[r2SCAN+D3(BJ)-ATM] Rb2TlInO4 in P2/m, +2% biaxial strain in the (010) plane (remark: without LO-TO splitting): top optical phonon = 460 cm-1
[PET-MAD-S 1.6 (machine-learned potential)] Sr3MgAg2 in P4/mmm (remark: without LO-TO splitting): top optical phonon = 164 cm-1
[MACE-MPA-0 (machine-learned potential)] B20 PtAl in P213, +3.6% uniaxial strain along [111], other dimensions held (remark: without LO-TO splitting): top optical phonon = 278 cm-1
[GGA-PBEsol] wulfenite (MoO4Pb) in I41/a, at 12 GPa (remark: without LO-TO splitting): top optical phonon = 880 cm-1; vs expt.: MoO4Pb (I41/a) at ambient pressure: highest zone-centre phonon 866 cm⁻¹ (powder, Raman)